Calculated properties

## CoPtNi4Cu2 (space group P3m1), at 5 GPa
CHGNet 0.3.0 (machine-learned potential) results
volume: 12 Å³ per atom

## Ca₅As₃H (space group P6₃/mcm), -1% biaxial strain in the (0001) plane
GGA-PBEsol results
volume: 22 Å³ per atom

## InSnPBr (space group R3m)
optB88-vdW results
volume: 28 Å³ per atom

## manganese distannide (space group I4/mcm)
CHGNet 0.3.0 (machine-learned potential) results
volume: 20 Å³ per atom
experiment: volume 20.13 Å³/atom (diffraction)